According to phonons alone in PBEsol, with the spins held in order, at 300 K, Fe3Ni intermetallic [Pm-3n, cubic] has a ρph(300 K) of 13.16 uOhm cm and an electron MFP for e-ph scattering ℓe-ph(300 K) of 13.3 nm.
According to r2SCAN, AlAs (aluminium arsenide) [Pbam, orthorhombic] has a shear modulus G of 39 GPa and a modulus of elasticity of 98 GPa. In the lab, AlAs (F-43m) shows a shear modulus of 42.4 GPa and a Young's modulus of 116 GPa.
At the r2SCAN+rVV10 level, Zn4Al2Te5 (zinc aluminum telluride) [I41/amd, tetragonal] shows a shear modulus G of 24 GPa and a modulus of elasticity of 62 GPa.
At the r2SCAN level, CaY2Se3 (calcium yttrium selenide) [P-3m1, trigonal] shows a formation energy per atom of -2.12 eV/atom.
According to r2SCAN+rVV10, without spin-orbit coupling, over all directions, PtS2 (platinum disulphide) [Fd-3m, cubic] has a CBM effective mass of 0.50 mₑ.
At the r2SCAN level, Ta3WOs intermetallic [I4mm, tetragonal] shows a ρ_calc of 18.29 g/cc, an energy relative to competing phases of 34 meV atom⁻¹, a cohesive energy per atom of 8.25 eV/atom and a density of states at the Fermi energy of 0.28 per eV per atom.
According to r2SCAN+rVV10, magnesite (MgCO3) [R-3c] has a V/N of 9.2 Å3/atom. As measured, MgCO3 (R-3c) has a volume of 9.31 Å³/atom (diffraction).
At the r2SCAN level, the (100) surface of HfZnGa2 intermetallic [P4/mmm, tetragonal] shows a surface formation energy of 1.44 J m-2.
According to r2SCAN, Ta3Ru intermetallic [Fm-3m, cubic] has a V/N of 16.6 Å3/atom.
At the Boltzmann equation in PET-MAD, on a structure that the potential relaxed and DFT didn't level, ZnGaON [R3m, rhombohedral] (temperature: 300, grain: 20) shows a MLIP-BTE fraction of phonon thermal conductivity arising from intermode tunneling at 300 K of 1.00 %, a four-phonon scattering rate normalized to the total rate for heat-carrying phonons at 300 K (BTE with MLP force constants) of 6.0 %, a κ-weighted median phonon MFP (MLIP, BTE, 300 K) of 201.1 nm, a lattice thermal conductivity κa at 300 K (Boltzmann transport, ML potential) of 65.25 W/mK, a lattice thermal conductivity κb at 300 K from BTE calculations with an ML potential of 65.25 W/mK and a MLIP-based BTE lattice thermal conductivity along c at 300 K of 59.97 W/mK.
According to Boltzmann equation in r2SCAN, BeGa2GeN4 [P-42m] (temperature: 300) has an average lattice thermal conductivity at 300 K (r2SCAN) of 81.9 W/mK, a κ_lat along the lowest-conductivity axis (T = 300 K, BTE, r²SCAN) of 79.55 W/mK, an anisotropy factor κ_lat(max)/κ_lat(min) at T = 300 K from the BTE with the r2SCAN meta-GGA of 1.09, a mean fractional phonon linewidth at T = 300 K from r²SCAN Boltzmann transport calculations of 0.29 % and a ratio of coherence conductivity κc to total lattice thermal conductivity κL at 300 K (BTE with the r2SCAN functional) of 0.12 %.
At the r2SCAN level, the (10-1) surface of Ti6C5 [C2/m] shows an E_vac − EF of 3.93 eV.
At the r2SCAN level, Ag2GaAl2 intermetallic [R-3m, rhombohedral] shows a calculated E_gap of 0.00 eV.
At the optB86b-vdW level, Pt4Zn2Ga intermetallic [Immm, orthorhombic] shows a V/N of 14.7 Å3/atom.
According to r2SCAN, TiMoC2 (titanium molybdenum carbide) [P63/mmc, hexagonal] has a shear modulus G of 220 GPa and a modulus of elasticity of 535 GPa.
According to r2SCAN, the (110) surface of Ag6O8(SO4) [F-43m, cubic] has an E_vac − EF of 6.26 eV.